Calculated properties

Formula	Space group	System	measured	Theory	Remark	Result
Y$_2$Ge$_2$O$_5$	P$\bar{3}$m1	-	-	rVV10	without LO-TO splitting	highest phonon wavenumber at q = 0 (without LO–TO splitting) 460 cm⁻¹
TiCoCuAl	P4mm	under uniaxial strain of -0.5% in the [100] direction	-	DFT (PBEsol)	-	volume per atom 13 Å^3/atom
FePb$_2$TaO$_6$	Fm$\bar{3}$m	-	-	DFT (PBE)	not the ground state	volume per atom 13 Å^3/atom
W$_3$MoGeSi$_7$	Imm2	(001)-plane biaxial strain: -1.2%	-	DFT (PBEsol)	-	electronic density of states near the Fermi level (within about 0.4 eV) 0.145 states/eV per atom; ΔE vs. the undeformed cell 6.616 meV per atom; average in-plane stress (tensile positive) -6.437 GPa
HfMoCN	P3m1	-	-	DFT (PBE)	-	electronic density of states near the Fermi level (within about 0.2 eV) 0.358 states/eV per atom; average Fermi velocity 3.927 10⁵ m/s
Mg2InAl3O8	Cm	-	-	SevenNet-0 (machine-learned potential)	-	bulk modulus B$_0$ 162 GPa
Ba$_2$RuPbO$_6$	P4/mmm	-	-	DFT (PBE)	-	E$_f$ -1.7 eV atom⁻¹
Fe5Co2Pd2Ni	Amm2	+2% uniaxial strain along [100]	-	DFT (PBEsol)	-	longest Co–X distance (X = first-shell neighbor) 2.839 Å; mean ε$_{trans}$ -0.721 %
Tl$_2$DyCuCl$_6$	Fm$\bar{3}$m	-	-	SevenNet-l3i5 (machine-learned potential)	-	softest optical mode frequency at q = 0 (negative if unstable) -52.22 cm⁻¹
Ti$_3$Cu$_2$Al$_2$	I4mm	-	-	DFT (PBEsol)	-	volume per atom 15 Å^3/atom
rock salt zirconium(III) nitride	Fm$\bar{3}$m	-	-	rev-vdW-DF2	-	electronic density of states near the Fermi level (within about 0.2 eV) 0.332 states/eV per atom; average Fermi velocity 10.26 10⁵ m/s
PbBi2Te4	-	sheet	-	HSE06@PBE	-	computed minimum direct energy gap 1.558 eV
Hf$_3$ZrSe$_8$	P$\bar{4}$m2	-	-	SevenNet-0 (machine-learned potential)	-	shear modulus (VRH average) 17.34 GPa; Young's modulus (Voigt–Reuss–Hill average) 49.09 GPa; elastic constant C$_{11}$ 122.7 GPa; elastic constant C$_{12}$ 109.3 GPa; elastic constant C$_{13}$ 68.33 GPa; elastic constant C$_{33}$ 136.7 GPa
GeSi$_9$	I$\bar{4}$m2	-	-	DFT (PBE)	doubtful: it includes the strain energy of another functional's geometry	E$_f$ 0.0 eV atom⁻¹
PtNiSi$_2$	P4mm	-	-	DFT (PBEsol)	-	electronic density of states near the Fermi level (within about 0.2 eV) 0.266 states/eV per atom; average Fermi velocity 5.630 10⁵ m/s
cesium hexaiodostannate(IV) (Cs$_2$SnI$_6$)	Fm$\bar{3}$m	-	-	MACE-MPA-0+D3(BJ) (machine-learned potential)	-	shear modulus (VRH average) 4.89 GPa; Young's modulus (Voigt–Reuss–Hill average) 12.94 GPa; elastic constant C$_{11}$ 15.69 GPa; elastic constant C$_{12}$ 10.44 GPa; elastic constant C$_{44}$ 7.41 GPa; Hill-averaged Poisson ratio 0.323
CdI2-type hafnium(IV) selenide	-	(0001)-plane biaxial strain: -1.5%	-	PBE+D3(BJ)	-	softest optical mode frequency at q = 0 (negative if unstable) 95.61 cm⁻¹
cubic perovskite lead metastannate	-	under uniaxial strain of -1% in the [001] direction	-	vdW-DF-C09	doubtful	m$_h$* (harmonic average over directions) 1.488 m₀
Zn$_2$SeTe	R3m	(0001)-plane biaxial strain: -3%	-	Stillinger-Weber (force field)	-	ΔE vs. the undeformed cell 26.50 meV per atom; average in-plane stress (tensile positive) -5.931 GPa
WMoS$_4$	-	two-dimensional crystal	-	HSE06@PBE	-	EA 3.7 eV
zinc blende ZnSe	F$\bar{4}$3m	(001)-plane biaxial strain: +3%	-	DFT (PBEsol)	-	softest optical mode frequency at q = 0 (negative if unstable) 198.8 cm⁻¹
InGa$_3$AlSb$_5$	R3m	(0001)-plane biaxial strain: +1%	-	DFT (PBE)	-	unit cell dimension a 4.504 Å; c 54.34 Å; ρ$_{calc}$ 5.007 g/cc; mean nearest-neighbour (NN) spacing 2.712 Å; shortest Ga–neighbor distance in the first coordination shell 2.690 Å; longest Ga–X distance (X = first-shell neighbor) 2.737 Å
CoAlNi$_2$	R3m	-	-	PET-OMat-S (machine-learned potential)	-	bulk modulus B$_0$ 163 GPa
Ca3Mn2O7	Cmcm	-	-	DFT (PBE)	-	net spin moment 0.5 Bohr magnetons per atom
inverse spinel magnesium gallium oxide	Imma	under uniaxial strain of +1.5% in the [001] direction	-	DFT (PBEsol)	doubtful: the differences between the cells may be largely numerical noise or rounding	electron effective mass 0.25 m₀
PNbO$_4$	Cmmm	-	-	SevenNet-l3i5 (machine-learned potential)	-	bulk modulus B$_0$ 290 GPa
ScPb$_2$NbO$_6$	Amm2	(001)-plane biaxial strain: -1%	unstrained ScPb2NbO6 (alloy, Pm-3m): band gap = 3.2 eV (optical absorption edge)	DFT (PBEsol)	-	computed bandgap energy 2.6 eV
AlIn2GaO6	R3	-	-	DFT-LDA	-	ρ$_{calc}$ 6.621 g/cc; mean nearest-neighbour (NN) spacing 1.947 Å; unit cell dimension a 5.134 Å; c 13.92 Å; average distance from the Al site to its 6 nearest neighbors 1.922 Å
In$_2$GaSb$_3$	Imm2	under uniaxial strain of +0.8% in the [010] direction	-	DFT (PBE)	-	ΔE vs. the undeformed cell 0.392 meV per atom; uniaxial stress (tension positive) 0.458 GPa
In$_5$AlP$_6$	Pm	-	-	DFT (PBE)	-	volume per atom 25 Å^3/atom
TiRuAs	P$\bar{6}$2m	P = 2 GPa	-	SevenNet-l3i5 (machine-learned potential)	-	volume per atom 15 Å^3/atom
Ni2GeSi	Pmc21	+3% biaxial strain in the (001) plane, other dimensions held	-	DFT (PBEsol)	-	DOS(E$_F$) 0.315 states/eV per atom; ΔE vs. the undeformed cell 23.79 meV per atom; average in-plane stress (tensile positive) 9.420 GPa